Simulation summary

Q: What does PET-MAD-S 1.6+D3(BJ) (machine-learned potential) give for In1 Sb1 Se2 Te1 (space group R3m)?
A: The bulk modulus is 37 GPa.

Task: estimate the LDA result for R8 Si (space group R-3).
Answer: bulk modulus 85 GPa
Measurements on it find a bulk modulus of 108 GPa (Si-XII (r8), pressure derivative fixed at 5, compression).

Q: What does SevenNet-0 (machine-learned potential) give for La2PbTiO6 (space group R-3)?
A: The bulk modulus is 97 GPa.

Q: What does PET-OMat-S (machine-learned potential) give for Au1 Pt3 (space group Pm-3m)?
A: The bulk modulus is 204 GPa.

Task: estimate the GFN1-xTB (tight binding) result for Al3 As2 P1 (space group I-4m2).
Answer: bulk modulus 68 GPa

Q: What does SevenNet-0 (machine-learned potential) give for Co2 Ni1 Pt1 (space group Pmmm)?
A: The bulk modulus is 247 GPa.

Q: What does r²SCAN give for Br1 Cl3 K4 (space group R-3m)?
A: The bulk modulus is 18 GPa.

Q: What does PET-OMat-S (machine-learned potential) give for Fe3 O6 Sb1 (space group R3)?
A: The bulk modulus is 146 GPa.

Task: estimate the GFN1-xTB (tight binding) result for Ag2 Cl1 I1 (space group P3m1).
Answer: bulk modulus 39 GPa

Q: What does PET-OMAD-S (machine-learned potential) give for Al2 Cd1 Se2 Te2 (space group Ama2) (ordered, space group C2, 50% unlike pairs)?
A: The bulk modulus is 33 GPa.

Q: What does LDA give for pyrochroite MnH2O2 (remark: not the ground state)?
A: The bulk modulus is 71 GPa.
Measurements on MnH2O2 (P-3m1) find a bulk modulus of 41 GPa (powder, neutron diffraction under pressure).

Task: estimate the LDA result for B2 RuV.
Answer: bulk modulus 288 GPa

Task: estimate the MACE-MPA-0+D3(BJ) (machine-learned potential) result for rutile-type SiO2 (external pressure of 8 GPa).
Answer: bulk modulus 332 GPa
As measured, SiO2 (stishovite, P42/mnm) at ambient pressure has a bulk modulus of 316 GPa.

Q: What does PBE give for C7 Ta5 W2 (space group R-3m)?
A: The bulk modulus is 334 GPa.

Q: What does Stillinger-Weber (force field) give for Cd2 Se3 Zn1 (space group Imm2)?
A: The bulk modulus is 57 GPa.

Q: What does MACE-MPA-0 (machine-learned potential) give for Al1 Ga1 O6 Rb6 (space group Cm)?
A: The bulk modulus is 32 GPa.